1. Sc4NiRh2Ag (space group R-3m): r2SCAN meta-GGA average interband dielectric loss factor ε″ over the 800–2500 nm band 27
2. Ni10ZnP3 (space group P-3m1): r2SCAN meta-GGA mean atomic volume 11.0 A^3/atom [observed: volume = 11.34 Å³/atom (diffraction)]
3. V4Mo2Ga3C3 (space group C2/c): r2SCAN meta-GGA mean Bader effective charge QB of V 1.22 e, mean Bader effective charge QB of Mo 0.83 e, mean Bader effective charge QB of Ga -0.51 e, mean Bader effective charge QB of C -1.68 e
4. Ag5Br6 (space group C2/m): r2SCAN+rVV10 average Bader volume of Ag 18.9 Å^3, average Bader volume of Br 29.2 Å^3
5. YbFe2Al10 (space group Cmcm): r2SCAN meta-GGA bulk modulus 99 GPa
6. Rb2InNp3O12 (space group C2/m): r2SCAN meta-GGA Fermi-level DOS including spin-orbit effects 0.54 per eV per atom
7. KTbS2 (space group R-3m): r2SCAN+rVV10 size of the S NMR quadrupolar coupling CQ 0.039 MHz, frequency of the uppermost S NQR line 0.019 MHz
8. Pr(SO4)Cl (space group P21/c): r2SCAN meta-GGA bulk modulus 62 GPa
9. Mn4SiO4(TeO3)Cl2 (space group P21/m): HSE06 hybrid DFT calculated band-gap energy 3.75 eV
10. Sr8PdPt2 (space group C2/m): r2SCAN meta-GGA Sr–Pd nearest-neighbor distance 2.97 angstrom, Sr–Pt nearest-neighbor distance 3.05 angstrom
11. Cu6TiMoSe8 (space group P-42m): r2SCAN meta-GGA bulk modulus divided by modulus of rigidity 1.62, compressional wave velocity 3.59 km/s, shear sound velocity 2.09 km/s, vm 2.32 km/s, Debye temperature 246 K, lower limit of lattice thermal conductivity 0.55 W m-1 K-1
12. Y2Sc4Ge3O2 (space group I4/mmm): r2SCAN meta-GGA real dielectric function ε1(633 nm) 7.1, dielectric loss factor ε″ at 633 nm wavelength 13
13. TiFe4Al8 (space group I4/mmm): r2SCAN meta-GGA C_abs/V of a small sphere in water (400–700 nm) 15 μm²/μm³, C_abs/V of a small sphere in water (700–1350 nm) 5.8 μm²/μm³
14. Cs2LiAlSb2 (space group Ibam): r2SCAN+rVV10 mean atomic volume 34.1 A^3/atom
15. Sc4Sb3S (space group Cmmm): r2SCAN meta-GGA Sc–S nearest-neighbor distance 2.76 angstrom, Sc–Sb nearest-neighbor distance 2.86 angstrom
16. CaNi2PaO6 (space group P21): r2SCAN+U Ni–O nearest-neighbor distance 1.85 angstrom, Pa–O nearest-neighbor distance 2.10 angstrom, Ca–O nearest-neighbor distance 2.21 angstrom
17. La2Ni4SbAs3 (space group P-4m2): r2SCAN meta-GGA barycentre of the filled part of the As 4p band referenced to the Fermi energy -4.01 eV
18. Ba3PbF8 (space group I4/mmm): r2SCAN meta-GGA mean atomic volume 19.1 A^3/atom
19. CaAuGa (space group Imm2): r2SCAN meta-GGA density of states at the Fermi level 0.46 per eV per atom
20. double perovskite Ba2YSbO6: HSE06 hybrid DFT calculated band-gap energy 5.73 eV
21. Au3In4 (space group C2/m): r2SCAN meta-GGA stiffness matrix element C11 92.1 GPa, stiffness matrix element C12 71.7 GPa, stiffness matrix element C13 62.5 GPa, stiffness matrix element C22 91.3 GPa, stiffness matrix element C23 62.3 GPa, stiffness matrix element C33 152 GPa
22. EuAlB3O7 (space group Cmme): r2SCAN meta-GGA average Bader volume of Eu 17.0 Å^3, average Bader volume of Al 3.3 Å^3, average Bader volume of B 1.2 Å^3, average Bader volume of O 11.7 Å^3
23. Ba2Pd3Sn4Bi (space group P-4m2): r2SCAN meta-GGA mean Bader effective charge QB of Ba 1.26 e, mean Bader effective charge QB of Pd -0.84 e, mean Bader effective charge QB of Sn 0.05 e, mean Bader effective charge QB of Bi -0.22 e
24. Li4YPu3S8 (space group R-3m): r2SCAN meta-GGA hull distance 7 meV/atom, cohesive energy of the solid 4.70 eV atom⁻¹, density ρ 5.40 g/cm^3, formation enthalpy with spin-orbit coupling -1.952 eV atom⁻¹